Computed values

LDA gives MnCdTe2 [R3m] (2 GPa) (remark: not the ground state) a maximum atom-resolved spin moment of 4.697 Bohr magnetons.
PBE predicts that Cs2NiO2 [I4/mmm] has a maximum atom-resolved spin moment of 1.140 Bohr magnetons.
PBE+U gives In2Cr4O9 [Pbam] a maximum atom-resolved spin moment of 2.940 Bohr magnetons.
TPSS gives Mn2SSe [C222] ([001]–[100] shear strain: +1.12%) a maximum atom-resolved spin moment of 4.095 Bohr magnetons.
PBEsol gives L11 NiCu [R-3m] (under biaxial strain of -3.6% in the (0001) plane, other dimensions fixed) (remark: doubtful) a maximum atom-resolved spin moment of 0.000 Bohr magnetons.
PBE+U predicts that Mn2AlF9 [C2/c] has a maximum atom-resolved spin moment of 3.870 Bohr magnetons.
When Mn2V2O7 (alpha, triclinic, P-1) is measured, the ordered moment is 5.19 μB (single crystal, for Mn, 4 K, single-crystal neutron diffraction refinement). r2SCAN predicts that beta-manganese pyrovanadate [C2/m] has a maximum atom-resolved spin moment of 4.440 Bohr magnetons.
PBE predicts that PdNi [Pmmn] (spins alternating (110) planes) has a maximum atom-resolved spin moment of 0.490 Bohr magnetons and a ΔE relative to the ferromagnetic (FM) start of 80.72 meV per Ni atom.
r2SCAN predicts that K2B2VO6 [R-3m] has a maximum atom-resolved spin moment of 1.040 Bohr magnetons.
r²SCAN+rVV10 predicts that a 2D sheet of MnSb2F12 (uniaxially strained in-plane by +0.75%, normal to a shortest lattice vector) has a maximum atom-resolved spin moment of 4.256 Bohr magnetons.
PBEsol gives Fe2CoNi [P4/mmm] ([001]–[100] shear strain: +4.5%) a maximum atom-resolved spin moment of 2.720 Bohr magnetons and a τ of 5.184 GPa.
PBE+U gives Cs2RbFeF6 [Fm-3m] a maximum atom-resolved spin moment of 4.420 Bohr magnetons.
When MnGa4 (Im-3m) is measured, the ordered moment is 0.8 μB (cubic PtHg4 type, for Mn, 1.5 K, neutron powder diffraction). PBEsol predicts that MnGa4 [Im-3m] has a maximum atom-resolved spin moment of 1.187 Bohr magnetons.
PBE predicts that VPt3BSi3 [P6_3/m] has a maximum atom-resolved spin moment of 1.300 Bohr magnetons.
PBE predicts that Ni6InSi6 [P6/mmm] has a maximum atom-resolved spin moment of 0.000 Bohr magnetons.
When MnS (α, Fm-3m) is measured, the ordered moment is 5 μB (for Mn, low temperature, neutron diffraction). HSE06 predicts that MnS [Cmc21] has a maximum atom-resolved spin moment of 4.321 Bohr magnetons.
In experiments on Li2CoCl4 (Cmmm), the ordered moment is 2.19 μB (for Co, in a crystal that orders only below 7 K, at 3.5 K, by neutron diffraction, on a powder). PBEsol predicts that Li2CoCl4 [Cmmm] ((001) in-plane biaxial strain of -4.5%) has a maximum atom-resolved spin moment of 2.436 Bohr magnetons.
r2SCAN predicts that Na7VO6 [R3] has a maximum atom-resolved spin moment of 0.000 Bohr magnetons.
r2SCAN predicts that Ba3Fe2O5F2 [I4/mmm] has a maximum atom-resolved spin moment of 3.900 Bohr magnetons.
PBE predicts that CsTiCl3 [P63/mmc] (-1.5% biaxial strain in the (0001) plane, other dimensions held) (remark: doubtful: the k-mesh, or the interpolation on it, may be too coarse) has a maximum atom-resolved spin moment of 0.893 Bohr magnetons.
PBEsol gives SnVN2F2 [Pm] a maximum atom-resolved spin moment of 0.693 Bohr magnetons.
Experiment gives unstrained KMnF3 (perovskite, Pm-3m) an ordered moment of 5.1 μB (for Mn, neutron diffraction). PBEsol gives cubic perovskite potassium manganese fluoride (lattice fixed to that of RbMnF3) a maximum atom-resolved spin moment of 4.482 Bohr magnetons.
WC+U predicts that MnSe (manganese selenide) [R-3m] has a maximum atom-resolved spin moment of 4.447 Bohr magnetons.
r2SCAN predicts that Ca4VCr2O10 [Cm] has a maximum atom-resolved spin moment of 2.370 Bohr magnetons.
PBEsol gives Mn2SnS4 [Cmmm] ((001) in-plane biaxial strain of +1.2%) a maximum atom-resolved spin moment of 4.094 Bohr magnetons, an elastic strain energy of 1.613 meV atom⁻¹ and an average in-plane stress (σ_xx + σ_yy)/2 (tensile > 0) of 1.279 GPa.
r2SCAN gives Mn4O3S3 [R32] ((0001) in-plane biaxial strain of +3%) a maximum atom-resolved spin moment of 4.352 Bohr magnetons.
r2SCAN gives K2Na4Ni2O5 [P42/mnm] a maximum atom-resolved spin moment of 1.350 Bohr magnetons.
PBE+U gives Mn2Fe2PbO8 [P2_1/c] a maximum atom-resolved spin moment of 4.220 Bohr magnetons.
LDA gives CeCu2SiGe [I4mm] a maximum atom-resolved spin moment of 0.389 Bohr magnetons.
PBE+U gives LiFeAl10O17 [R3m] a maximum atom-resolved spin moment of 4.270 Bohr magnetons.
Measurements on MgCu2O3 (Pmmn) find an ordered moment of 0.32 μB (for Cu). PBE gives MgCu2O3 [P3m1] a maximum atom-resolved spin moment of 0.264 Bohr magnetons.
PBEsol+U predicts that CsLiCoF4 [P4/mmm] has a maximum atom-resolved spin moment of 2.729 Bohr magnetons.